r²SCAN gives the KLiRhF6(11-20) surface [P312, No. 149] (7.8 Å film) a max. atomic spin moment ms of 0.611 μB.
r²SCAN predicts that Nb incorporated on the Si sublattice (Nb_{Si}) in low quartz (SiO2) (1 in 9) (remark: doubtful: differences from other cells or methods may come from unequal k-meshes, smearings or other settings) has a max. atomic spin moment ms of 0.458 μB.
HISS predicts that the CrSnO4(100) surface [I-4m2, No. 119] (7.6 Å film) has a max. atomic spin moment ms of 1.838 μB.
GGA-PBEsol gives the Cs2NiCl5(100) surface [I4mm, No. 107] (7.2 Å film) a max. atomic spin moment ms of 0.646 μB.
mBEEF predicts that OsHBr6 [C2/m, No. 12] has a max. atomic spin moment ms of 1.875 μB.
GGA-PBEsol gives Ba2HoSbO6 [Fm-3m] (remark: not the ground state) a max. atomic spin moment ms of 3.834 μB.
HSE predicts that the MgCoO3(0001) surface [R-3, No. 148] (4.5 Å film) has a max. atomic spin moment ms of 1.018 μB.
DFT-LDA predicts that Pt6Pd6S23Cl [Cm, No. 8] (remark: doubtful: the moment doesn't fit the electron count, so bands are partly filled on this k-mesh) has a max. atomic spin moment ms of 0.096 μB.
HISS gives Hf4VS8Se2 [Cm, No. 8] a max. atomic spin moment ms of 1.128 μB.
WC gives C incorporated on the O sublattice (C_{O}) in scheelite-type LuVO4 [I41/a, No. 88] (1 in 16) (remark: doubtful: differences from other cells or methods may come from unequal k-meshes, smearings or other settings) a max. atomic spin moment ms of 1.024 μB.
r²SCAN gives the (0001) surface of Mn2Ga2Si [P-3m1] (5.0 Å film) a max. atomic spin moment ms of 3.579 μB.
GGA-PBEsol predicts that TiNiO3 [R3c] (remark: not the ground state) has a max. atomic spin moment ms of 1.487 μB. As measured, TiNiO3 (R-3) has an ordered moment of 2.25 μB (powder, for Ni, neutron diffraction).